First-principles data

SrAlGa5 in P4mm; r²SCAN-L (remark: doubtful: it includes the strain energy of another functional's geometry); ΔEf -0.26 eV/atom
rhombohedral HfSnPtSe6 in R3, #146, ultrathin sheet, 1-layer-thick film; optB88-vdW (remark: doubtful: it includes the strain energy of another functional's geometry); ΔEf -0.55 eV/atom
Pd7CuAs2 in I4/mmm, (100) surface, 4.0 Å film; HSE06 hybrid DFT (remark: doubtful: it includes the strain energy of another functional's geometry); surface energy per unit area 1.07 J/m^2
rhombohedral Rb2KCu3AsP in R3m, #160; MS1; average volume per atom 26.5 Å³/atom
tetragonal RaCd2P2 in I4/mmm, #139; HSE06 hybrid DFT; calculated largest spacing between adjacent energy levels near the Fermi level 0.951 eV; calculated HOMO-LUMO gap 0.951 eV
orthorhombic Zr3GaO(100) surface in Cmcm, #63, 6.9-Å-thick slab; r2SCAN meta-GGA; vacuum work function 3.13 eV
hexagonal VNiGa in P6_3/mmc, #194; DFT (PBEsol); density of states within about 0.4 eV of the Fermi energy 1.081 states/eV per atom
rhombohedral PtPdNi2(11-20) surface in R-3m, #166, 6.7-Å-thick slab; r2SCAN meta-GGA; vacuum work function 4.57 eV
orthorhombic Sr2Au(001) surface in Pnnm, #58, 4.5-Å-thick slab; HSE06 hybrid DFT; vacuum work function 2.79 eV
Y4CNS2 in P-3m1, neutral N vacancy, 32-atom cell; r2SCAN meta-GGA; mean outward displacement of first-shell atoms from the defect site 0.091 Å; max. displacement of host atoms 0.093 Å
stannite Cu2ZnGeS4 in I-42m, Mo substituting for Zn, 1 in 5; PBEsol+DMFT; largest lasting magnetic moment of any d shell in the paramagnetic regime 1.122 μ_B; max. instantaneous d moment 1.886 μ_B
IrSbS in Pca21, (010) surface, 12.0 Å film; r²SCAN+rVV10; electron affinity (EA) 4.64 eV
BaCdOPo in P63mc; r²SCANh; calculated largest spacing between adjacent energy levels near the Fermi level 1.687 eV; calculated HOMO-LUMO gap 1.687 eV
tetragonal Na2CuCaYS4 in P-42m, #111; PET-OMAD-S (machine-learned potential); polycrystalline shear modulus in the Voigt-Reuss-Hill approximation 15.00 GPa; aggregate Young's modulus Y (VRH) 41.00 GPa; highest Γ-point phonon frequency of the simulation cell 345.9 1/cm; Poisson's ratio (Voigt–Reuss–Hill average) 0.366; polycrystalline longitudinal sound velocity 5.087 km/s; polycrystalline transverse sound velocity 2.335 km/s
orthorhombic TaMoS3Te in Imm2, #44, neutral Mo-on-Te antisite, simulation box of 24 atoms; vdW-DF2 (remark: doubtful: the cell, or its vacuum, may be too small for this result); density of states within about 0.4 eV of the Fermi energy 0.319 states/eV per atom
orthorhombic Sc3InGaN5(010) surface in Imm2, #44, 6.8-Å-thick slab; HSE06 hybrid DFT; electron affinity (EA) 2.52 eV
monoclinic Ba2Al in C2/m, #12; HSE06 hybrid DFT (remark: doubtful: it includes the strain energy of another functional's geometry); ΔEf -0.13 eV/atom
gold, substitutional Si, on 1 of 27 sublattice sites; r2SCAN meta-GGA; lattice parameter a 4.119 Å; mean dopant–neighbour distance over the 12 closest atoms 2.882 Å; change in average atomic volume -0.292 %
monoclinic Ta2SnO6(110) surface in C2/m, #12, 10.6-Å-thick slab; HISS+SOC; ionisation energy 8.26 eV
rhombohedral calcium nitride bromide in R-3m, #166; DFT (PBEsol); average volume per atom 19.9 Å³/atom
monoclinic HgZnS2 in Pm, #6, neutral S vacancy (site 6 of 6), simulation box of 24 atoms; r2SCAN meta-GGA; mean outward displacement of first-shell atoms from the defect site -0.182 Å; max. displacement of host atoms 1.667 Å
tetragonal YZrSb in I4/mmm, #139; BEEF-vdW; density of states within about 0.4 eV of the Fermi energy 0.957 states/eV per atom
gallium arsenide, Ti dopant on a Ga site, on 1 of 16 sublattice sites; MACE-MPA-0 (machine-learned potential); substitution energy E_sub 0.58 eV
Zr3Pd2Al in P4/mmm, (101) surface, 11.7 Å film; HSE06 hybrid DFT; vacuum work function 3.78 eV
monoclinic tungsten tetrachloride in C2/m, #12; r²SCAN+rVV10; lattice parameter a 11.73 Å; lattice parameter b 6.435 Å; length of lattice vector c 8.111 Å [experiment: a = 11.782, b = 6.475, c = 8.062 Å (single crystal, single-crystal X-ray diffraction, on the paper's own axes)]
monoclinic FePS in P2_1/c, #14, Si dopant on a P site, 12.5% Si doping; DFT (PBEsol); total spin moment ms of the cell 0.909 μ_B; largest local magnetic moment (spin contribution) 0.211 μ_B
Al7PSb6 in I-4m2, B substituting for Al (site 1 of 4), 1 in 14; r2SCAN meta-GGA; lattice parameter a 4.255 Å; length of lattice vector c 41.99 Å; mean dopant–neighbour distance over the 4 closest atoms 2.351 Å; change in average atomic volume -3.143 %
Al2SiS in I-42d; DFT (PBEsol); ΔEf -0.34 eV/atom
orthorhombic chrome carbide(110) surface in Cmcm, #63, 5.3-Å-thick slab; HSE06 hybrid DFT (remark: doubtful: it includes the strain energy of another functional's geometry); surface energy per unit area 2.89 J/m^2
tetragonal InGa2AlSb4 in P-4m2, #115, neutral Ga vacancy, simulation box of 32 atoms; r2SCAN meta-GGA (remark: doubtful); total spin moment ms of the cell 0.196 μ_B; largest local magnetic moment (spin contribution) 0.020 μ_B
monoclinic CsMgTlTe2 in C2/m, #12; PET-MAD-S 1.6+D3(BJ) (machine-learned potential); average volume per atom 39.3 Å³/atom
rhombohedral SnAsTe3 in R3m, #160, ultrathin sheet, 1-layer-thick film; rVV10; ΔEf 0.01 eV/atom